HgWO4 in I41/amd, no. 141 by a calculation of effective masses (r2SCAN on HSE06's structure, without spin-orbit coupling) → direction-averaged hole mass 1.91 mₑ, electron effective mass for density of states calculations 1.50 mₑ, m*e along the lightest axis 1.42 mₑ, heaviest principal electron mass 1.80 mₑ, energy separation to the next conduction band at the CBM 0.94 eV, hole DOS mass 1.85 mₑ
Zr2Nb5Zn in P4/mmm, no. 123 by anisotropic Eliashberg theory in PBEsol → critical temperature within the anisotropic Migdal–Eliashberg formalism 9.6 K
RbNbO3 in R3m, no. 160 by r2SCAN+rVV10 → ΔHf -2.77 eV atom⁻¹
MgTiNi2Sb2 in I-42d by HSE06 → computed Eg^dir 0.54 eV; vs expt.: MgTiNi2Sb2 (alloy, F-43m): band gap 0.22 eV (thermal activation of electrical conductivity)
CuPSe3 in P-31m, no. 162 by anisotropic Eliashberg theory in PBEsol → critical temperature within the anisotropic Migdal–Eliashberg formalism 6.3 K
KAcS2 in R-3m by r2SCAN+rVV10 → V/N 30.7 Å³ per atom
YAgMgCl6 in P312 by r2SCAN+rVV10 → density ρ 3.21 g/cc, formation energy with respect to competing phases 23 meV/atom, cohesive energy Ec 3.98 eV atom⁻¹
LiNbO3-type ZnTiO3 in R3c, no. 161 by derived from a calculation of effective masses (r2SCAN on HSE06's structure, without spin-orbit coupling) → Nv*K* (electrons) 10.4
BeO in F-43m, carriers: holes by PBEsol, with HSE06's band energies → μh (best axis, full matrix elements) 75 cm² V⁻¹ s⁻¹, weighted hole mobility μ(m*_DOS/me)^(3/2) 530 cm² V⁻¹ s⁻¹, τm (holes) 69 fs, relative contribution of acoustic modes to the resistivity of holes, to the nearest 5% 30 %, HSE06 valence-band density-of-states mass 3.68 mₑ
Si2As6O7 in R-3, no. 148 by r2SCAN with independent particles and HSE06's gap, at 589 nm → double refraction at 589 nm (if that is longer than the direct-gap wavelength) 0.376, refractive index n at 589 nm (below the direct band gap) 2.10
Cu2Th5As2O8 in I4/mmm, no. 139 by HSE06 → computed E_gap 0.38 eV
MgCd2P2 in P-3m1, no. 164, carriers: electrons by PBEsol, with HSE06's band energies → relative contribution of acoustic phonons to the electron resistivity 0.0 %, n-type density-of-states effective mass from HSE06 bands 0.78 mₑ
LaAcO2Te in P4/mmm, no. 123, temperature: 300 by Boltzmann equation in r2SCAN → BTE-calculated mean phonon thermal conductivity κph at 300 K using the r²SCAN functional 6.34 W m⁻¹ K⁻¹
LiBa2(BO3)F2 in Pmc21, no. 26 by r2SCAN → ΔHf -3.22 eV atom⁻¹
Pd3IrTe4 in P-3m1, wavelength: 633, thickness: 10 by r2SCAN, from the optical spectrum → Drude plasma frequency 4.45 eV
AcBiO2Se in Cm by r2SCAN, of the electrons alone, at long wavelengths → refr. index 2.554, optical birefringence 0.270